Calculated properties

Within DFT (PBEsol), Ga5BAs6 (space group P3m1, trigonal) (ε_biax = +3% in the (10-10) plane, all other strains zero) is found to have a mean nearest-neighbour distance of 2.390 angstrom, a minimum first-shell distance around B of 2.096 angstrom and a distance from boron to the furthest atom in its first coordination sphere of 2.096 angstrom.

MgLiF3 (space group Cmcm, orthorhombic) was studied in DFT (PBE), where its CBM effective mass equals 0.61 m_e.

Mo (molybdenum) (space group Im-3m, cubic) was studied in DFT (PBEsol), where its elastic stiffness constant C44 equals 109.8 GPa. In experiments on it, the C44 is 109.2 GPa (bcc, 298 K).

Within DFT (r2SCAN), Sc3C2F (space group P-3m1, trigonal) is found to have a theoretical energy band gap of 0.7 eV.

WMo (space group Cmmm) was studied in DFT (r2SCAN), where its average DOS within approximately ±0.2 eV of the Fermi level equals 0.477 states/eV per atom, its ⟨vF⟩ equals 8.067 10⁵ m/s, its G_Hill equals 141.8 GPa, its Young's modulus (Voigt–Reuss–Hill average) equals 366.9 GPa, its energy relative to the Cmme phase equals -3.22 meV per atom and its Poisson's ratio (Voigt–Reuss–Hill average) equals 0.294.

Within WC, FeNiB (space group Ima2) (+3.6% biaxial strain in the (001) plane) is found to have an average DOS within approximately ±0.2 eV of the Fermi level of 0.754 states/eV per atom, a near-EF spin polarization of -33.44 % and a maximum local spin moment of 1.882 μ_B.

AlGa2PAs2 (space group P3m1, trigonal) was studied in DFT (PBEsol) (remark: without LO-TO splitting), where its highest phonon wavenumber at q = 0 (without LO–TO splitting) equals 412 1/cm.

wurtz-stannite SnCdLi2S4 was studied in rev-vdW-DF2, where its hole effective mass (harmonic mean over directions) equals 0.757 m_e.

Within DFT (PBE), Ta3SbO10 (space group Pm, monoclinic) is found to have a minimum first-shell distance around Sb of 1.939 angstrom and a distance from antimony to the furthest atom in its first coordination sphere of 2.150 angstrom.

A two-dimensional crystal of MoS2 (molybdenum(IV) sulfide) (uniaxially strained in-plane by +0.8%, normal to a shortest lattice vector) was studied in HSE06@PBE, where its conduction band minimum below the vacuum level equals 3.7 eV.

Within r²SCAN+rVV10, SnWS2Se2 (space group P3m1, trigonal) is found to have a theoretical energy band gap of 0.0 eV.

Within DFT (PBEsol), SnZnTe2 (space group R-3m) (at 2 GPa) is found to have a lattice constant a of 4.141 angstrom, a unit-cell parameter c of 20.53 angstrom, a ρ_calc of 7.176 g/cm³, a mean nearest-neighbour distance of 2.889 angstrom, a minimum first-shell distance around Te of 2.833 angstrom and a distance from tellurium to the furthest atom in its first coordination sphere of 3.055 angstrom.

Within DFT (PBEsol), a two-dimensional crystal of GeSe (germanium(II) selenide) (uniaxial ε = +2.4% along the shortest lattice translation) is found to have a conduction band minimum below the vacuum level of 3.6 eV.

Within DFT (PBE), Al3GaSc2N6 (space group P-1, triclinic) is found to have an E_form of -1.1 eV atom⁻¹.

Within HSEsol, ordered RuGe0.5Si0.5 (space group P21, monoclinic) (lattice fixed to that of Ni2GeSi) (remark: doubtful: the step to a band edge, which was taken from another method's bands, may not hold here) is found to have a theoretical energy band gap of 0.5 eV. Experimentally, unstrained RuGe0.5Si0.5 (alloy, P213) has a band gap of 0.2 eV (electrical transport).

Within DFT (r2SCAN), Mg3MnZn2O6 (space group P3m1) (P3m1 order with 0% unlike pairs) is found to have a volume per atom of 12 A^3/atom.

Within DFT (r2SCAN), Au2CdSiS4 (space group I-42m) (at 4 GPa) is found to have a lattice constant a of 5.529 angstrom, a unit-cell parameter c of 10.90 angstrom, a ρ_calc of 6.603 g/cm³, a mean nearest-neighbour distance of 2.257 angstrom and an average distance from the Cd site to its 4 nearest neighbors of 2.529 angstrom.

Within DFT (PBEsol), In2Ag2Si (space group Cm, monoclinic) (under 8 GPa) is found to have a lattice constant a of 9.393 angstrom, a cell parameter along the b axis of 4.072 angstrom, a unit-cell parameter c of 6.600 angstrom, a ρ_calc of 8.870 g/cm³, a mean nearest-neighbour distance of 2.826 angstrom and a minimum first-shell distance around In of 2.844 angstrom.

InGa5N6 (space group Cm, monoclinic) was studied in DFT (PBEsol), where its ρ_calc equals 6.315 g/cm³, its mean nearest-neighbour distance equals 1.957 angstrom, its lattice constant a equals 11.96 angstrom, its cell parameter along the b axis equals 3.233 angstrom, its unit-cell parameter c equals 7.720 angstrom and its cell angle beta (conventional cell) equals 105.3 degrees.

Within DFT (PBEsol), ordered Si0.5Ge0.5 (space group P3m1, trigonal) (-1% equibiaxial strain in (10-10)) is found to have a unit-cell parameter c of 9.521 angstrom, a ρ_calc of 3.955 g/cm³, a mean nearest-neighbour distance of 2.375 angstrom, a minimum first-shell distance around Si of 2.339 angstrom, a distance from silicon to the furthest atom in its first coordination sphere of 2.403 angstrom and an out-of-plane strain normal to (10-10) of 0.540 %.

Within DFT (PBEsol), TaCo (space group Pm-3m) (remark: not the ground state; doubtful) is found to have an average DOS within approximately ±0.2 eV of the Fermi level of 1.204 states/eV per atom, a G_Hill of 22.71 GPa, a Young's modulus (Voigt–Reuss–Hill average) of 65.21 GPa, an elastic stiffness constant C11 of 170.4 GPa, an elastic stiffness constant C12 of 167.6 GPa and a Poisson's ratio (Voigt–Reuss–Hill average) of 0.435.

WIn8SSe6 (space group P3m1, trigonal) was studied in optB88-vdW, where its average DOS within approximately ±0.4 eV of the Fermi level equals 0.270 states/eV per atom.

AlGaInN3 (space group Cmc21, orthorhombic) (ε_biax = +1.5% in the (010) plane, all other strains zero) was studied in DFT (PBEsol), where its strain energy equals 6.464 meV per atom and its average of the two in-plane principal stresses (tension taken as positive) equals 5.646 GPa.

ordered W0.5Mo0.5S0.5Te1.5 (space group P3m1, trigonal) was studied in r²SCAN+rVV10, where its theoretical energy band gap equals 0.5 eV.